At the SevenNet-0 (machine-learned potential) level, trigonal YbMg<sub>2</sub>Bi<sub>2</sub> (P-3m1) (+2.4% isotropic strain within the (0001) plane) shows a V/N of 32 Å3/atom. Measurements on unstrained YbMg2Bi2 (P-3m1) find a volume of 29.57 Å³/atom (173 K, diffraction).